DFT results

crystal, symmetry, method, remark, result, expt.
Ag4ZnCdSi2S4Se4, P1, MACE-MPA-0 (machine-learned potential), -, G_VRH 14.86 GPa; polycrystalline Young's modulus (Hill) 40.49 GPa; maximum phonon frequency at Γ (simulation cell) 465.8 cm-1; ΔH_mix relative to Ag₂ZnSiS₂Se₂ (C2) and Ag₂CdSiS₂Se₂ (C2) 4.325 meV per atom; Hill-averaged Poisson ratio 0.362; longitudinal wave velocity of the polycrystalline aggregate 3.787 km s⁻¹, -
BaPdS2, Cmcm, PET-OMat-S+D3(BJ) (machine-learned potential), -, G_VRH 21.52 GPa; polycrystalline Young's modulus (Hill) 55.89 GPa; Hill-averaged Poisson ratio 0.298; longitudinal wave velocity of the polycrystalline aggregate 3.838 km s⁻¹; transverse elastic wave velocity in the polycrystal 2.057 km s⁻¹; θ_D from elastic constants 233.5 K, -
Li₄Os₄Pb₃SnV₄, "P4̄3m, cubic", SOGGA, -, G_VRH 39.43 GPa; polycrystalline Young's modulus (Hill) 109.8 GPa; maximum phonon frequency at Γ (simulation cell) 419.3 cm-1; ΔH_mix relative to LiVOsSn (F4̄3m) and LiVOsPb (F4̄3m) -0.002 meV per atom; Hill-averaged Poisson ratio 0.393; longitudinal wave velocity of the polycrystalline aggregate 4.305 km s⁻¹, -
Ga₂GeO₆Si, "P31m, trigonal", MACE-MPA-0 (machine-learned potential), -, G_VRH 57.80 GPa; polycrystalline Young's modulus (Hill) 148.9 GPa; maximum phonon frequency at Γ (simulation cell) 801.7 cm-1; ΔH_mix relative to GaGeO₃ (P3̄1m) and GaSiO₃ (P3̄1m) -14.23 meV per atom; Hill-averaged Poisson ratio 0.288; longitudinal wave velocity of the polycrystalline aggregate 6.605 km s⁻¹, -
Hf₂MoPtSi₂ (hafnium molybdenum platinum silicide), "Pmc2₁, orthorhombic", MACE-MPA-0 (machine-learned potential), -, G_VRH 80.73 GPa; polycrystalline Young's modulus (Hill) 211.6 GPa; Hill-averaged Poisson ratio 0.311; longitudinal wave velocity of the polycrystalline aggregate 4.979 km s⁻¹; transverse elastic wave velocity in the polycrystal 2.610 km s⁻¹; θ_D from elastic constants 341.8 K, -
Ti₃MoC₄ (titanium molybdenum carbide), "R3̄m, rhombohedral", MACE-MPA-0 (machine-learned potential), -, G_VRH 200.1 GPa; polycrystalline Young's modulus (Hill) 489.6 GPa; elastic stiffness constant C11 557.8 GPa; elastic stiffness constant C12 162.1 GPa; elastic stiffness constant C13 179.5 GPa; elastic stiffness constant C33 499.7 GPa, -
CaO₂ (calcium oxide), "Immm, orthorhombic", DFT (PBEsol), -, G_VRH 41.92 GPa; polycrystalline Young's modulus (Hill) 110.3 GPa; Hill-averaged Poisson ratio 0.315; longitudinal wave velocity of the polycrystalline aggregate 6.974 km s⁻¹; transverse elastic wave velocity in the polycrystal 3.623 km s⁻¹; θ_D from elastic constants 520.3 K, -
Hg₂S₆SeZn₅, "Cm, monoclinic", SevenNet-l3i5+D3(BJ) (machine-learned potential), -, G_VRH 21.90 GPa; polycrystalline Young's modulus (Hill) 59.30 GPa; Hill-averaged Poisson ratio 0.354, -
Cu₂Hf₄LaN₈Y, "Amm2, orthorhombic", PET-OMAD-S (machine-learned potential), -, G_VRH 112.0 GPa; polycrystalline Young's modulus (Hill) 282.3 GPa; maximum phonon frequency at Γ (simulation cell) 713.7 cm-1; ΔH_mix relative to LaCuHf₂N₄ (Cmcm) and YCuHf₂N₄ (Cmcm) 2.755 meV per atom; Hill-averaged Poisson ratio 0.260; longitudinal wave velocity of the polycrystalline aggregate 5.836 km s⁻¹, -
Cr₅Ir₄ intermetallic, "I4/mmm, tetragonal", MACE-MPA-0 (machine-learned potential), -, G_VRH 123.0 GPa; polycrystalline Young's modulus (Hill) 305.4 GPa; elastic stiffness constant C11 365.6 GPa; elastic stiffness constant C12 96.47 GPa; elastic stiffness constant C13 133.5 GPa; elastic stiffness constant C33 318.6 GPa, -
Zr4Au4AlGa3, P-43m, MACE-MPA-0 (machine-learned potential), -, G_VRH 36.78 GPa; polycrystalline Young's modulus (Hill) 99.13 GPa; maximum phonon frequency at Γ (simulation cell) 244.3 cm-1; ΔH_mix relative to ZrAuGa (F4̄3m) and ZrAuAl (F4̄3m) -0.563 meV per atom; Hill-averaged Poisson ratio 0.348; longitudinal wave velocity of the polycrystalline aggregate 4.153 km s⁻¹, -
Ti₂CrIr intermetallic, "P4/mmm, tetragonal", MACE-MPA-0 (machine-learned potential), -, G_VRH 74.52 GPa; polycrystalline Young's modulus (Hill) 199.6 GPa; elastic stiffness constant C11 315.9 GPa; elastic stiffness constant C12 141.7 GPa; elastic stiffness constant C13 147.7 GPa; elastic stiffness constant C33 356.3 GPa, -
AlB₃NP₃, "Amm2, orthorhombic", DFT (PBEsol), -, G_VRH 125.0 GPa; polycrystalline Young's modulus (Hill) 298.5 GPa; Hill-averaged Poisson ratio 0.194; Vickers hardness (empirical model) 18.88 GPa; longitudinal wave velocity of the polycrystalline aggregate 10.55 km s⁻¹; transverse elastic wave velocity in the polycrystal 6.503 km s⁻¹, -
SrCa₃Pt intermetallic, "Pm3̄m, cubic", MACE-MPA-0 (machine-learned potential), -, G_VRH 14.36 GPa; polycrystalline Young's modulus (Hill) 36.80 GPa; elastic stiffness constant C11 56.00 GPa; elastic stiffness constant C12 14.16 GPa; elastic stiffness constant C44 11.11 GPa; Hill-averaged Poisson ratio 0.282, -
RbK₂PtO₄ (rubidium potassium platinum oxide), "I4̄m2, tetragonal", MACE-MPA-0 (machine-learned potential), -, G_VRH 15.34 GPa; polycrystalline Young's modulus (Hill) 39.25 GPa; elastic stiffness constant C11 65.67 GPa; elastic stiffness constant C12 25.09 GPa; elastic stiffness constant C13 15.65 GPa; elastic stiffness constant C33 36.82 GPa, -
Cd₃MgSeTe₃, "R3m, rhombohedral", hybrid DFT (HSE06), -, G_VRH 14.87 GPa; polycrystalline Young's modulus (Hill) 39.85 GPa; ΔH_mix relative to MgCd₃Te₄ (P4̄3m) and MgCd₃Se₄ (P4̄3m) 11.03 meV per atom; Hill-averaged Poisson ratio 0.340; longitudinal wave velocity of the polycrystalline aggregate 3.447 km s⁻¹; transverse elastic wave velocity in the polycrystal 1.698 km s⁻¹, -
Ag₂Cu₃Al intermetallic, "P2/m, monoclinic", MACE-MPA-0 (machine-learned potential), -, G_VRH 32.57 GPa; polycrystalline Young's modulus (Hill) 88.55 GPa; Hill-averaged Poisson ratio 0.359; longitudinal wave velocity of the polycrystalline aggregate 4.225 km s⁻¹; transverse elastic wave velocity in the polycrystal 1.980 km s⁻¹; θ_D from elastic constants 272.5 K, -
La4YSe5, I4/m, SevenNet-l3i5 (machine-learned potential), -, G_VRH 28.18 GPa; polycrystalline Young's modulus (Hill) 75.01 GPa; elastic stiffness constant C11 156.3 GPa; elastic stiffness constant C12 44.94 GPa; elastic stiffness constant C13 20.64 GPa; elastic stiffness constant C33 179.9 GPa, -
ZnTaNbN₄ (zinc tantalum niobium nitride), "Imma, orthorhombic", DFT (PBEsol), -, G_VRH 116.8 GPa; polycrystalline Young's modulus (Hill) 297.1 GPa; maximum phonon frequency at Γ (simulation cell) 732.5 cm-1; Hill-averaged Poisson ratio 0.272; longitudinal wave velocity of the polycrystalline aggregate 6.834 km s⁻¹; transverse elastic wave velocity in the polycrystal 3.822 km s⁻¹, -
Ag₅Al₂ intermetallic, "I4/mmm, tetragonal", PET-MAD-S 1.6 (machine-learned potential), -, G_VRH 26.70 GPa; polycrystalline Young's modulus (Hill) 72.52 GPa; elastic stiffness constant C11 114.8 GPa; elastic stiffness constant C12 64.84 GPa; elastic stiffness constant C13 80.36 GPa; elastic stiffness constant C33 87.99 GPa, -
TiV₅Pd₃ intermetallic, "Fmm2, orthorhombic", MACE-MPA-0 (machine-learned potential), doubtful: it relaxed to a cell whose proportions differ from the given one's by over 8%, G_VRH 42.07 GPa; polycrystalline Young's modulus (Hill) 115.2 GPa; maximum phonon frequency at Γ (simulation cell) 264.9 cm-1; ΔH_mix relative to Ti₂Pd (I4/mmm) and V₂Pd (I4/mmm) 17.22 meV per atom; Hill-averaged Poisson ratio 0.369; longitudinal wave velocity of the polycrystalline aggregate 5.058 km s⁻¹, -
rutile F₂Mg, "P4₂/mnm, tetragonal", PBE0, -, G_VRH 54.09 GPa; polycrystalline Young's modulus (Hill) 137.6 GPa; elastic stiffness constant C11 138.6 GPa; elastic stiffness constant C12 87.83 GPa; elastic stiffness constant C13 62.78 GPa; elastic stiffness constant C33 204.6 GPa, "shear modulus 53.9 GPa, Young's modulus 137 GPa, C11 140.8 GPa (single crystal, 300 K), C12 88 GPa (single crystal), C13 62 GPa (single crystal), C33 199 GPa (tetragonal, single crystal, 298 K)"
SrPbTa2O7, C2, SevenNet-l3i5 (machine-learned potential), -, G_VRH 19.12 GPa; polycrystalline Young's modulus (Hill) 53.21 GPa; maximum phonon frequency at Γ (simulation cell) 836.5 cm-1; ΔH_mix relative to Sr₂Ta₂O₇ (C2/m) and Pb₂Ta₂O₇ (C2/m) -1.696 meV per atom; Hill-averaged Poisson ratio 0.391; longitudinal wave velocity of the polycrystalline aggregate 4.134 km s⁻¹, -
ZrNi₆Si₄ (zirconium nickel silicide), "P6̄m2, hexagonal", PET-OMat-S (machine-learned potential), -, G_VRH 77.88 GPa; polycrystalline Young's modulus (Hill) 204.7 GPa; elastic stiffness constant C11 273.4 GPa; elastic stiffness constant C12 139.2 GPa; elastic stiffness constant C13 135.6 GPa; elastic stiffness constant C33 281.8 GPa, -